When Cu2 In5 (space group #139) is calculated with PET-OMat-S (machine-learned potential), the elastic stiffness coefficient c11 is 66.94 GPa, the elastic stiffness coefficient c12 is 50.55 GPa, the elastic stiffness coefficient c13 is 29.03 GPa, the elastic stiffness coefficient c33 is 69.42 GPa and the elastic stiffness coefficient c44 is -29.08 GPa.

We ran DFT-PBEsol on TiCrC2 (space group R-3m) (+0.5% biaxial strain in the (0001) plane) and found that its N(E) within ~0.2 eV of E_F is 0.501 states/eV per atom, its average Fermi velocity is 2.810 10⁵ m/s, its energy difference ΔE with respect to the unstrained lattice is 0.873 meV/atom and its mean biaxial stress (tension positive) is 3.107 GPa.

We ran vdW-DF on Ca1 Se6 Sn2 Sr1 (space group #123) (remark: doubtful: it includes the strain energy of another functional's geometry) and found that its energy relative to the Imm2 phase is 264.0 meV/atom.

We ran PBE+D3(BJ) on titanium tetrabromide (space group #15) ((001) biaxial strain, ε = +2.4%) (remark: doubtful) and found that its m_h* (harmonic average over directions) is 0.987 m_0.

When AgIn (space group Imma) is calculated with PET-MAD-S 1.6 (machine-learned potential) (remark: doubtful: it relaxed to a cell whose proportions differ from the given one's by over 8%), the average volume per atom is 20.6 Å^3/atom.

We ran DFT-PBEsol on cubic ReO3 (space group Pm-3m) (+1.5% biaxial strain in the (110) plane) and found that its average volume per atom is 13.6 Å^3/atom. In the lab, unstrained ReO3 (Pm-3m) shows a volume of 13.02 Å³/atom (diffraction).

We ran DFT-PBEsol on As1 Ga3 P2 (space group #22) and found that its average volume per atom is 21.4 Å^3/atom.

We ran Stillinger-Weber (force field) on Hg1 S2 Se2 Zn3 (space group #38) ((010) biaxial strain, ε = -1%) and found that its average volume per atom is 22.4 Å^3/atom.

When Hf2 O8 Ti1 V1 (space group #111) (constrained to the Hf₂ZrTiO₈ lattice) is calculated with DFT-PBE, the nearest-neighbor distance averaged over all atoms is 1.942 Å and the V-site bond length averaged over the 8 nearest neighbours is 2.231 Å.

We ran DFT-PBE on M'-yttrium tantalate ((001) biaxial strain, ε = -1.6%) and found that its average electron effective mass is 1.86 m_0.

When C1 Hf1 N3 Zr3 (space group #38) (-1.2% [001] uniaxial strain) is calculated with DFT (r2SCAN), the N(E) within ~0.2 eV of E_F is 0.255 states/eV per atom, the energy difference ΔE with respect to the unstrained lattice is 2.889 meV/atom and the σ (uniaxial, tension positive) is -6.643 GPa.

We ran LAK on Pb2Si3C5 (space group C2) and found that its m_h* (harmonic average over directions) is 0.574 m_0.